{"formula": "AlMg2Zn", "sg": "P6_3/mmc", "xc": "r²SCAN", "remark": "doubtful", "density of states within about 0.2 eV of the Fermi energy [states/eV per atom]": 0.299}
{"formula": "beta-SiZr", "case": "-2% [001] uniaxial strain", "observed": "SiZr (Cmcm): a = 3.764, b = 9.917, c = 3.748 Å (diffraction, on the paper's own axes); unstrained SiZr (phase not stated): density 5.654 g/cm³ (X-ray)", "xc": "r²SCAN", "lattice parameter a [Å]": 3.811, "b lattice parameter [Å]": 9.965, "unit-cell edge length c [Å]": 3.681, "theoretical density [g/cc]": 5.669, "avg. NN distance rNN [Å]": 2.574, "smallest first-neighbour distance of silicon [Å]": 2.417}
{"formula": "Hf2SnO", "sg": "Cc", "xc": "PBEsol", "remark": "doubtful: it relaxed to a cell whose proportions differ from the given one's by over 8%", "volume per atom [Å³/atom]": 17.8}
{"formula": "CoFe3Ni4", "sg": "P4/mmm", "xc": "SevenNet-l3i5 (machine-learned potential)", "volume per atom [Å³/atom]": 11.3}
{"formula": "Co3Pd2", "sg": "P4/mmm", "xc": "MACE-MPA-0 (machine-learned potential)", "elastic stiffness c44 [GPa]": 120.0, "ν_VRH": 0.293, "longitudinal acoustic velocity (polycrystalline average) [km/s]": 5.391, "shear sound speed (polycrystalline) [km/s]": 2.919, "Debye temperature (elastic) [K]": 413.1}
{"formula": "CNa4SeSr", "sg": "P-6m2", "xc": "PBEsol", "ΔEf [eV/atom]": 0.10}
{"formula": "SnTi2", "sg": "P6_3/mmc", "case": "-1.2% (10-10) biaxial strain", "observed": "unstrained SnTi2 (P63/mmc): volume 17.81 Å³/atom (diffraction)", "xc": "N12", "volume per atom [Å³/atom]": 17.4}
{"formula": "AlAs3Ga4P2", "sg": "Imm2", "case": "-2.4% (010) biaxial strain", "xc": "HSE06", "remark": "doubtful", "589 nm extinction coefficient": 0.016}
{"formula": "C28H16N2", "sg": "C2/c", "observed": "volume 10.38 Å³/atom (190 K, diffraction)", "xc": "r2SCAN+D3(BJ)", "volume per atom [Å³/atom]": 9.9}
{"formula": "Zn3Al4Ga", "sg": "R-3m", "case": "+3.6% shear strain between [1-100] and [11-20]", "xc": "r2SCAN+D3(BJ)+SOC", "calculated bandgap energy [eV]": 0.00}
{"formula": "As4Ga3In2Sb", "sg": "I-4m2", "xc": "r²SCAN", "lattice parameter a [Å]": 4.191, "unit-cell edge length c [Å]": 29.79, "theoretical density [g/cc]": 5.462, "avg. NN distance rNN [Å]": 2.547, "smallest first-neighbour distance of gallium [Å]": 2.492, "largest Ga–ligand distance in the first coordination shell [Å]": 2.499}
{"formula": "AlGaS2", "sg": "P-6m2", "xc": "HSE06+D3", "calculated Eg (direct) [eV]": 3.279, "G_VRH [GPa]": 17.12, "VRH Young's modulus [GPa]": 42.48, "elastic stiffness c11 [GPa]": 115.5, "elastic stiffness c12 [GPa]": 28.46, "elastic stiffness c13 [GPa]": 4.76}
{"formula": "Bi2O6W", "sg": "Aea2", "case": "+2% (100) biaxial strain, out-of-plane dimension fixed", "xc": "HSE06", "avg. NN distance rNN [Å]": 1.955, "smallest first-neighbour distance of oxygen [Å]": 1.775, "largest O–ligand distance in the first coordination shell [Å]": 2.847}
{"formula": "WMoPt2", "sg": "P4/mmm", "xc": "r²SCAN", "theoretical density [g/cc]": 18.21, "avg. NN distance rNN [Å]": 2.715, "lattice parameter a [Å]": 2.715, "unit-cell edge length c [Å]": 8.291, "average Pt-site bond length (12 nearest neighbors) [Å]": 2.788}
{"formula": "ε-Au3In", "case": "+0.75% (001) biaxial strain", "xc": "SOGGA", "remark": "doubtful", "energy relative to the unstrained structure [meV/atom]": 0.924}
{"formula": "C20H20S2", "sg": "P-1", "xc": "r2SCAN+D3(BJ)", "remark": "doubtful", "directionally averaged hole effective mass (harmonic mean) [m_e]": 3.865}
{"formula": "C14H24N2NiO15P4", "sg": "C2/c", "case": "-1% (001) biaxial strain", "xc": "r2SCAN+rVV10", "lattice parameter a [Å]": 18.43, "b lattice parameter [Å]": 17.22, "unit-cell edge length c [Å]": 7.248, "theoretical density [g/cc]": 1.958, "avg. NN distance rNN [Å]": 1.171, "smallest first-neighbour distance of nitrogen [Å]": 1.331}
{"formula": "AuGaSe2", "sg": "C2/m", "case": "cell parameters taken from AuAlSe2", "xc": "PET-OMAD-S (machine-learned potential)", "incompressibility [GPa]": 70}
{"formula": "RhRu4Ni3", "sg": "P2/m", "xc": "r2SCAN+rVV10", "density of states within about 0.2 eV of the Fermi energy [states/eV per atom]": 1.259}
{"formula": "Bi2NbSi2Zr", "sg": "P4mm", "case": "-1.2% [001] uniaxial strain", "xc": "PET-MAD-S 1.6 (machine-learned potential)", "energy relative to the unstrained structure [meV/atom]": 0.779, "σ_uniaxial (tensile > 0) [GPa]": -1.076}
{"formula": "S2Se2SnTi", "case": "2D sheet", "xc": "HSEsol", "calculated bandgap energy [eV]": 0.00}
{"formula": "NaSrPbNbO6", "sg": "F-43m", "xc": "MACE-MPA-0 (machine-learned potential)", "wavenumber of the lowest-lying optical phonon at the Brillouin zone centre (negative if imaginary) [cm⁻¹]": -168.2}
{"formula": "Ti7Ni6", "sg": "R-3m", "xc": "PET-OMat-S (machine-learned potential)", "wavenumber of the lowest-lying optical phonon at the Brillouin zone centre (negative if imaginary) [cm⁻¹]": 80.52}
{"formula": "NiV8", "sg": "I4/mmm", "xc": "PBEsol", "density of states within about 0.2 eV of the Fermi energy [states/eV per atom]": 1.010, "G_VRH [GPa]": 62.15, "VRH Young's modulus [GPa]": 169.3, "elastic stiffness c11 [GPa]": 312.7, "elastic stiffness c12 [GPa]": 156.7, "elastic stiffness c13 [GPa]": 148.2}